{"formula": "Sb3AsTe6", "sg": "P21/m", "xc": "r2SCAN+rVV10", "magnetic moment [μB/atom]": 0.00}
{"formula": "ordered Mg₀.₂₅Zn₀.₇₅Te", "sg": "#121", "xc": "DFT-r2SCAN", "calculated band-gap energy [eV]": 1.98, "measured": "Mg0.25Zn0.75Te (alloy, F-43m): band gap = 2.4 eV (UV-vis-NIR transmittance)"}
{"formula": "Al₈SnO₁₄", "sg": "#12", "xc": "DFT-r2SCAN", "shear modulus [GPa]": 92, "Young's modulus (Y) [GPa]": 235}
{"formula": "Ba₂ZnP₂", "sg": "#72", "xc": "DFT-r2SCAN", "bulk modulus B0 [GPa]": 44}
{"formula": "CsMgScSe₂S", "sg": "#11", "xc": "r2SCAN+rVV10", "formation enthalpy [eV/atom]": -1.76}
{"formula": "Ho₂Pt", "sg": "#140", "xc": "DFT-r2SCAN", "density [g/cm3]": 11.74, "formation energy with respect to competing phases [meV per atom]": 116, "total density of states (TDOS) at EF [per eV per atom]": 1.00}
{"formula": "Zr2Fe2GeSi", "sg": "Pmma", "xc": "DFT-r2SCAN", "density [g/cm3]": 6.82, "formation energy with respect to competing phases [meV per atom]": 4, "cohesive energy Ec [eV/atom]": 5.53, "total density of states (TDOS) at EF [per eV per atom]": 0.53}
{"formula": "Tb₇BiO₁₂", "sg": "#205", "xc": "DFT-HSE06", "mean atomic volume [Å3/atom]": 15.4}
{"formula": "Li₆O₂Te", "sg": "#62", "case": "ion: Li, by: vacancy, directions: 3", "xc": "a search for hops corrected in HSE06 (with a learned potential, which alone relaxed some or all structures)", "Li vacancy migration barrier for 3D diffusion (HSE06) [eV]": 0.32}
{"formula": "NaLiBe₃O₄", "sg": "#12", "case": "neutral O vacancy", "xc": "DFT-r2SCAN", "change in total supercell magnetisation on introducing a vacancy [μ_B]": 0.00}
{"formula": "Co31Pt9Cu6Ge2", "sg": "P3m1", "xc": "DFT-r2SCAN", "remark": "the magnetic order is undecided", "maximum atomic magnetic moment μ_max [μ_B]": 2.05, "magnetisation μ0M [T]": 1.22, "Fermi-level spin polarization magnitude [%]": 41, "lowest energy among non-FM spin configurations, referenced to FM [meV per magnetic atom]": 1}
{"formula": "ZnBeTe₂", "sg": "#115", "xc": "DFT-r2SCAN", "calculated lowest direct bandgap [eV]": 2.47}
{"formula": "Ca(BF₄)₂", "sg": "#14", "xc": "DFT-r2SCAN", "density [g/cm3]": 2.62, "formation energy with respect to competing phases [meV per atom]": 6, "cohesive energy Ec [eV/atom]": 5.41}
{"formula": "Sr₂Bi", "sg": "#139", "case": "temperature: melting, phases: both", "xc": "ab initio molecular dynamics (r2SCAN, at a learned potential's melting point)", "AIMD crystal volume at the calculated melting temperature [Å3/atom]": 42.07}
{"formula": "La2(CO3)3", "sg": "R-3c", "xc": "DFT-HSE06", "calculated band-gap energy [eV]": 6.24}
{"formula": "Ta₅Sn₂C₄", "sg": "#164", "xc": "DFT-r2SCAN", "density [g/cm3]": 12.16, "formation energy with respect to competing phases [meV per atom]": 102, "cohesive energy Ec [eV/atom]": 7.46, "total density of states (TDOS) at EF [per eV per atom]": 0.57}
{"formula": "alpha'-Sr₂SiO₄", "sg": "#62", "case": "(001) slab", "xc": "DFT-r2SCAN", "valence band maximum below the vacuum level [eV]": 4.47}
{"formula": "Ta₂PtSe₆", "sg": "#9", "xc": "r2SCAN+rVV10", "formation enthalpy [eV/atom]": -0.77}
{"formula": "Ba4Be4Ge19", "sg": "I-43m", "xc": "DFT-r2SCAN", "bulk modulus B0 [GPa]": 66}
{"formula": "Y2Zn4HfO4S5", "sg": "P-4m2", "xc": "DFT-r2SCAN", "formation enthalpy [eV/atom]": -2.24}
{"formula": "MgSc₂HfSe₆", "sg": "#146", "xc": "DFT-HSE06", "calculated lowest direct bandgap [eV]": 2.23, "calculated energy gap including spin-orbit interaction [eV]": 1.84}
{"formula": "Ag2BeSiTe4", "sg": "I-4", "xc": "DFT-r2SCAN", "mean atomic volume [Å3/atom]": 28.1}
{"formula": "Na₄CuCl₅", "sg": "#12", "xc": "DFT-r2SCAN", "formation enthalpy [eV/atom]": -1.77}
{"formula": "Na₃ScF₆", "sg": "#206", "case": "face: (1 1 1)", "xc": "r2SCAN+rVV10", "surface energy γ of the (111) face with its energetically favored termination [J/m^2]": 0.54}
{"formula": "BSI", "sg": "#29", "case": "(010) slab", "xc": "r2SCAN+rVV10", "valence band maximum below the vacuum level [eV]": 5.57}
{"formula": "YAl₂", "sg": "#65", "xc": "DFT-r2SCAN", "bulk modulus B0 [GPa]": 71, "measured": "YAl2 (Fd-3m): bulk modulus = 80 GPa"}
{"formula": "MgSiAs₂", "sg": "#26", "xc": "DFT-r2SCAN", "mean atomic volume [Å3/atom]": 23.4}
{"formula": "Y₂MgAs₂Te", "sg": "#129", "xc": "DFT-r2SCAN", "density [g/cm3]": 5.26, "formation energy with respect to competing phases [meV per atom]": 43, "cohesive energy Ec [eV/atom]": 4.52, "total density of states (TDOS) at EF [per eV per atom]": 0.03}
{"formula": "Gd₁₆Ga₈O₃₅", "sg": "#1", "xc": "DFT-HSE06", "calculated lowest direct bandgap [eV]": 3.66, "calculated energy gap including spin-orbit interaction [eV]": 3.53}
{"formula": "LiPt₄Sn₇", "sg": "#215", "xc": "DFT-r2SCAN", "calculated band-gap energy [eV]": 0.00}
{"formula": "NaRhSi2O6", "sg": "C2/c", "case": "(22-1) surface", "xc": "DFT-r2SCAN", "surface energy per unit area [J/m^2]": 1.39}
{"formula": "ordered HfPtSn₀.₅Ge₀.₅", "sg": "#160", "xc": "DFT-HSE06", "calculated lowest direct bandgap [eV]": 1.99, "calculated energy gap including spin-orbit interaction [eV]": 1.22}